DFT results

formula, space group, system, experimental value, functional, n_BSE(589 nm)
Zn4S3Se, Pmm2, -, -, HSE06+BSE, 2.739
γ-Si3N4, No. 227, -, Si3N4 (phase not stated): refractive index 2.1 (crystalline), HSE06+BSE, 2.332
HgGaBr4, No. 2, at 6 GPa, -, G0W0+BSE, 2.314
2H-SiC, -, -, "refractive index 2.6686 (2H, at 500 nm)", HSE06+BSE, 2.710
CaBr2, No. 225, -, -, HSE06+BSE, 2.089
alpha-Ga2O3, R-3c, -, "Ga2O3 (R-3c): refractive index 2.01 (film, 269 nm, at 633 nm, spectroscopic ellipsometry)", HSE06+BSE, 2.087
Ba2HfZrO6, No. 123, ε_biax = -0.8% in the (001) plane, -, HSE06+BSE, 2.229
Pb2AlTaO6, No. 225, -, -, G0W0+BSE, 2.745
cotunnite HfO2, -, -2% axial strain in the [010] direction, unstrained HfO2 (phase not stated): refractive index 1.95 (infrared), HSE06+BSE, 2.347
diamond (C), -, +1.2% axial strain in the [111] direction, "unstrained C (diamond, Fd-3m): refractive index 2.41 (at 600 nm)", HSE06+BSE, 2.523
B1 MgO, -, strained +4.5% in shear between [001] and [110], "unstrained MgO (periclase, Fm-3m): refractive index 1.73 (single crystal, visible)", HSE06+BSE, 1.850
Mg4HgO5, No. 87, -, -, HSE06+BSE, 2.192